Computed values

At the SCAN+rVV10 level, ordered Zn₀.₅Cd₀.₅Se₂ [P2₁/c] shows a V/N of 22.4 Å³/atom. At the DFT-LDA level, HfAu₂Cs₂Se₄ [C222] (using the Cs₂Ag₂HfSe₄ cell parameters) (remark: doubtful) shows a harmonic mean of the directional hole effective masses of 0.758 m0. According to r2SCAN meta-GGA, Pt3Co3Al2 [Pmmm] has a V/N of 13.3 Å³/atom. According to DFT (PBEsol), NiNb₂O₆ (nickel niobate) [Cmmm] (remark: not the ground state) has a largest atomic spin magnetic moment of 1.487 μ_B. At the r2SCAN-L level, C15 Co₂Nb [Fd3̄m] (uniaxially strained by -1.2% along [111]) shows a V/N of 12.4 Å³/atom. Experimentally, unstrained Co2Nb (Fd-3m) has a volume of 12.95 Å³/atom (diffraction). According to HSE12s, Nb₃B₄ [Immm] (+2% biaxial (100) strain at constant perpendicular cell length) has a calculated band gap Eg of 0.00 eV. Experiment gives unstrained Nb3B4 (Immm) a band gap of 0 eV (metallic, no gap). According to HSE06 hybrid DFT, Ni₃Pd₂PtCo₄ [P4mm] (at p = 15 GPa) has a calculated band gap Eg of 0.00 eV. According to v2-sregTM, AlTi₃Te₆ [R3̄] has a near-Fermi-level density of states (DOS, window half-width ≈ 0.2 eV) of 0.862 states/eV per atom. At the r2SCAN+SOC level, Nb₃TiGe₂Sn₂ [P3m1] shows a ΔHf of -0.22 eV atom⁻¹. According to rev-vdW-DF2, Pt5SSe4Te5 [P3m1] (+0.5% biaxial strain in the (0001) plane) has a near-Fermi-level density of states (DOS, window half-width ≈ 0.4 eV) of 0.382 states/eV per atom, a strain-induced change in total energy of 0.559 meV atom⁻¹ and a half-trace of the in-plane stress tensor (compression negative) of 0.802 GPa. At the DFT (PBEsol) level, Cd₅FeY [P4/mmm] (ε_biax = -0.8% in the (110) plane) (remark: not the ground state) shows a magnetic moment per atom of 0.00 μB/atom. According to DFT (PBEsol), Ag₃Co₃Ru₂ [Pmm2] has a ΔHf of 0.54 eV atom⁻¹. At the MACE-MPA-0 (machine-learned potential) level, Rh₄HfLa₂Ge₃ [P4̄m2] shows a ΔHf of -0.92 eV atom⁻¹. According to r2SCAN meta-GGA, L12 uranium trialuminide (uniaxially strained by +1.5% along [001]) (remark: not the ground state; doubtful) has a mean Fermi speed of 3.972 10⁵ m/s. According to HSE06 hybrid DFT, Ge₂Si [I4/mmm] (remark: doubtful: it includes the strain energy of another functional's geometry) has a ΔHf of 0.53 eV atom⁻¹. According to PET-OMat-S (machine-learned potential), GaZnLa [Ima2] has an incompressibility of 52 GPa. According to PBEsol+SOC, TlSbF₆ (thallium hexafluoroantimonate) [R3̄] has a calculated band gap Eg of 4.06 eV. At the HSE06 hybrid DFT level, ordered SrMg₀.₅Hg₁.₅ [Cm] shows a ΔHf of -0.45 eV atom⁻¹. At the DFT-LDA level, VSnNb₂S₈ [Pmm2] (remark: doubtful) shows a degree of spin polarisation around EF of -5.96 %. According to SevenNet-0 (machine-learned potential), Al₈Co [I4/mmm] has a ΔHf of -0.10 eV atom⁻¹. At the r2SCAN meta-GGA level, CuKRbP [P2₁/m] shows a ΔHf of -0.41 eV atom⁻¹. According to r2SCAN+rVV10, MoTlOCl4 [C2] (+2% uniaxial strain along [001]) has a calculated band gap Eg of 0.68 eV. At the mBJ level, pyrite-type SiN₂ (+2.4% biaxial (001) strain at constant perpendicular cell length) shows an effective mass of electrons of 0.60 m0. At the PET-OMAD-S (machine-learned potential) level, Ru₅Mo₂ [R3̄m] shows a ΔHf of 0.14 eV atom⁻¹. According to DFT (PBEsol), UKCsBr₆ [F4̄3m] (remark: doubtful) has a near-Fermi-level density of states (DOS, window half-width ≈ 0.2 eV) of 1.110 states/eV per atom and a degree of spin polarisation around EF of 100 %. According to Stillinger-Weber (force field), ordered Hg₀.₆Zn₀.₄S [I4̄m2] (remark: without LO-TO splitting) has a highest Γ-point phonon frequency of 438 cm⁻¹. According to HISS, SiSe2 [P63/mmc] (remark: doubtful: it includes the strain energy of another functional's geometry) has a ΔE relative to C2221 of 589.3 meV atom⁻¹. According to rVV10, Ta₂NiF₁₂ [P1̄] has a lowest ω_opt(Γ) (< 0 if imaginary) of 65.03 cm⁻¹. At the r2SCAN+D3(BJ) level, Ti2Pt2Se5Te3 [P3m1] shows a near-Fermi-level density of states (DOS, window half-width ≈ 0.4 eV) of 0.468 states/eV per atom. According to rev-vdW-DF2, GaPdBa [P2₁/c] (using the CaPdGa cell parameters) has a near-Fermi-level density of states (DOS, window half-width ≈ 0.4 eV) of 0.528 states/eV per atom. According to PBEsol+D4, Zn₅Be₂S₇ [R3m] (ε_biax = +2% in the (0001) plane) has a harmonic mean of the directional hole effective masses of 0.525 m0, a strain-induced change in total energy of 7.172 meV atom⁻¹ and a half-trace of the in-plane stress tensor (compression negative) of 3.202 GPa. At the r2SCAN meta-GGA level, Mg₄SSe₂Te [C222] (uniaxially strained by +0.8% along [001]) shows a V/N of 26.9 Å³/atom.